Calculated properties

Crystal  Space group  observed  Theory  Remark  Result
Sr2SnGe  Amm2, #38  -  r²SCAN  -  stiffness matrix element C44 22.1 GPa; stiffness matrix element C55 24.4 GPa; stiffness matrix element C66 38.3 GPa
Pd3Se2  R32  -  r²SCAN  -  stiffness matrix element C11 150 GPa; stiffness matrix element C12 95.4 GPa; stiffness matrix element C13 60.8 GPa; stiffness matrix element C33 151 GPa; stiffness matrix element C44 34.8 GPa; stiffness matrix element C14 8.3 GPa
2H-NbSe2  P63/mmc  C11 106 GPa, C12 14 GPa, C13 31 GPa, C33 67 GPa, C44 19 GPa  r²SCAN+rVV10  -  stiffness matrix element C11 152 GPa; stiffness matrix element C12 52.2 GPa; stiffness matrix element C13 11.3 GPa; stiffness matrix element C33 41.7 GPa; stiffness matrix element C44 12.6 GPa
Cu3(PO4)F3  R3, #146  -  r²SCAN  -  stiffness matrix element C11 61.6 GPa; stiffness matrix element C12 25.9 GPa; stiffness matrix element C13 31.5 GPa; stiffness matrix element C33 109 GPa; stiffness matrix element C44 15.2 GPa; stiffness matrix element C14 9.8 GPa
Sc6PTe3S2  C2/m, #12  -  r²SCAN  -  stiffness matrix element C11 147 GPa; stiffness matrix element C12 42.6 GPa; stiffness matrix element C13 53.9 GPa; stiffness matrix element C22 148 GPa; stiffness matrix element C23 54.7 GPa; stiffness matrix element C33 148 GPa
Li4P2O7  P-1, #2  -  r²SCAN  -  stiffness matrix element C11 114 GPa; stiffness matrix element C12 37.4 GPa; stiffness matrix element C13 45.3 GPa; stiffness matrix element C22 99.7 GPa; stiffness matrix element C23 33.7 GPa; stiffness matrix element C33 95.1 GPa
La4Bi2S9  Pnma  -  r²SCAN+rVV10  -  stiffness matrix element C44 39.2 GPa; stiffness matrix element C55 24.2 GPa; stiffness matrix element C66 33.2 GPa
YMg2Ni  Cmcm, #63  -  r²SCAN  -  stiffness matrix element C11 82.6 GPa; stiffness matrix element C12 53.6 GPa; stiffness matrix element C13 54.3 GPa; stiffness matrix element C22 94.4 GPa; stiffness matrix element C23 33.4 GPa; stiffness matrix element C33 90.0 GPa
Sr2AgGaF8  C2/m  -  r²SCAN  elastically unstable  stiffness matrix element C44 4.4 GPa; stiffness matrix element C55 16.1 GPa; stiffness matrix element C66 -3.4 GPa; stiffness matrix element C15 0.2 GPa; stiffness matrix element C25 -5.5 GPa; stiffness matrix element C35 3.2 GPa
InPSe2S2  C2  -  r²SCAN+rVV10  -  stiffness matrix element C44 20.4 GPa; stiffness matrix element C55 16.1 GPa; stiffness matrix element C66 23.2 GPa; stiffness matrix element C15 -3.6 GPa; stiffness matrix element C25 -1.3 GPa; stiffness matrix element C35 -2.0 GPa
Ir4Ge5  P21/m  -  r²SCAN  -  stiffness matrix element C11 259 GPa; stiffness matrix element C12 139 GPa; stiffness matrix element C13 122 GPa; stiffness matrix element C22 278 GPa; stiffness matrix element C23 128 GPa; stiffness matrix element C33 344 GPa
MgPdAu  Cm, #8  -  r²SCAN  -  stiffness matrix element C11 179 GPa; stiffness matrix element C12 109 GPa; stiffness matrix element C13 80.9 GPa; stiffness matrix element C22 169 GPa; stiffness matrix element C23 94.7 GPa; stiffness matrix element C33 206 GPa